First-principles data

LaCoAs in I41md, tetragonal by DFT (PBEsol) (remark: without LO-TO splitting) -> ω_max(Γ) 263 1/cm
PdPt3Se8 in R-3, rhombohedral by HSE06 hybrid DFT -> electronic density of states near the Fermi level (within about 0.4 eV) 0.431 states/eV per atom
MnCoIn in I4mm by PET-OMat-S (machine-learned potential) -> B0 110 GPa
LaFeSi in P4/nmm, tetragonal, (100) plane strained biaxially by -1.5% by r²SCAN+SOC -> electronic density of states near the Fermi level (within about 0.2 eV) 0.903 states/eV per atom, strain energy per atom 3.354 meV/atom, direction-averaged in-plane stress σip (positive for tension) -1.881 GPa
SrZrO3 in Pnma, orthorhombic, uniaxially strained by +2.4% along [100], zero transverse strain by HSE06 hybrid DFT -> calculated direct gap Eg,dir 5.284 eV, strain energy per atom 6.643 meV/atom, uniaxial stress (tension positive) 6.331 GPa
CsKP3 in Fmmm, orthorhombic by DFT (PBEsol) -> calculated E_gap 0.6 eV
C10HgMn2O10 in P-1, at 3 GPa by rev-vdW-DF2 (remark: doubtful) -> electron effective mass m* 2.64 mₑ
Mg2HgO3 in P2/m, monoclinic by MACE-MPA-0 (machine-learned potential) -> G_VRH 39.71 GPa, modulus of elasticity (Hill average) 107.9 GPa, Poisson's ratio νH in the Hill approximation 0.358, polycrystalline P-wave velocity 5.041 km s⁻¹, shear sound speed (polycrystalline) 2.371 km s⁻¹, elastic-constant Debye temperature TD 350.5 K
K3TeO3F3 in R3, rhombohedral, (0001) plane strained biaxially by +1.5% by SevenNet-l3i5+D3(BJ) (machine-learned potential) -> atomic volume 18 Å^3/atom
In2Al2As3Sb in R3m, rhombohedral by PET-OMat-S (machine-learned potential) -> elastic stiffness c44 24.85 GPa, Poisson's ratio νH in the Hill approximation 0.277, Vickers hardness predicted by an empirical model 3.984 GPa, polycrystalline P-wave velocity 4.282 km s⁻¹, shear sound speed (polycrystalline) 2.376 km s⁻¹, elastic-constant Debye temperature TD 259.5 K
AgZnGa2 in Cmcm by PET-MAD-S 1.6 (machine-learned potential) -> lowest zone-center optical phonon frequency (negative if imaginary) 35.57 1/cm
Nb5V2 in I4/mmm, tetragonal by DFT (PBEsol) -> atomic volume 16 Å^3/atom
NiPd4In in Cmmm, orthorhombic, under 1.5 GPa by r²SCAN+rVV10 -> magnetization M 0.2 μB/atom
chalcopyrite CuBSe2 in I-42d, -3% biaxial strain in the (001) plane by vdW-DF-cx -> calculated E_gap 1.6 eV
CoCl3 in C2/m, monoclinic by DD-RSH-CAM -> strong optical absorption onset E_onset at 10 μm⁻¹ 4.606 eV, reflectivity at 589 nm 13.46 %, index of refraction at 589 nm 2.159, extinction coefficient k at 589 nm 0.000, index of refraction at 193 nm 2.199, extinction coefficient k at 193 nm 1.642
Mg2RuH6 in Fm-3m, cubic, uniaxial strain ε = -2% along [111] by HSE06 hybrid DFT -> lattice constant a 6.554 Å, crystallographic density Dx 3.675 g/cc, average nearest-neighbor distance 1.807 Å, shortest bond length from Ru to its first coordination sphere 1.667 Å, maximum first-shell bond length around ruthenium 1.667 Å, mean ε_trans 0.470 %
LaRhPtSi2 in P4/nmm, tetragonal by HSE03 -> atomic volume 18 Å^3/atom
WO2Br2 in P4/mmm, tetragonal by HSE06 hybrid DFT -> calculated E_gap 0.8 eV
CuMoSe3Te in Pm, monoclinic by DFT-LDA -> calculated E_gap 0.0 eV
Lu2Nb2SiO9 in C2/m, monoclinic by SevenNet-0 (machine-learned potential) -> E_f -2.9 eV atom⁻¹
Pb8S5Se3 in Cm, monoclinic, Cm-ordered, unlike-pair fraction 42% by PET-OMat-S (machine-learned potential) -> atomic volume 28 Å^3/atom
WSeTe in P-1, triclinic, atomic ordering with C2/m symmetry by rev-vdW-DF2 -> calculated E_gap 0.0 eV
Cd3P2O8 in P-1, triclinic by DFT (PBEsol) -> lowest zone-center optical phonon frequency (negative if imaginary) 11.95 1/cm
Cu3GeS4 in Pmn21, on the lattice of Ag3GeS4 by r2SCAN meta-GGA -> calculated E_gap 0.0 eV
FePd4 in I4/m, tetragonal, magnetic ordering: UUD by DFT (PBEsol) -> average nearest-neighbor distance 2.694 Å
Nb2TiMo in P4/mmm, tetragonal, uniaxial strain ε = +1% along [001] by r2SCAN meta-GGA -> atomic volume 17 Å^3/atom
Ni2VTaO6 in R3, rhombohedral by SevenNet-l3i5 (machine-learned potential) (remark: without LO-TO splitting) -> ω_max(Γ) 724 1/cm
CdHfN2 in I41/amd by LAK -> calculated E_gap 1.3 eV
Li3VO4 in I4/mmm, tetragonal by HSE06 hybrid DFT -> atomic volume 8 Å^3/atom; vs observed: Li3VO4 (Pmn21): volume = 10.65 Å³/atom (diffraction)
Pd9Ni2S in P4/mmm, tetragonal by DFT (PBEsol) -> electronic density of states near the Fermi level (within about 0.4 eV) 1.476 states/eV per atom, spin polarisation near the Fermi level -31.37 %, maximum site-projected spin moment 0.824 Bohr magnetons
KBa2BiO5 in Immm, orthorhombic by MACE-MPA-0 (machine-learned potential) -> B0 65 GPa
Pt8SeS7 in P1, triclinic, uniaxial strain ε = -1.6% along [010] by DFT (PBEsol) -> strain energy per atom 1.716 meV/atom, uniaxial stress (tension positive) -1.940 GPa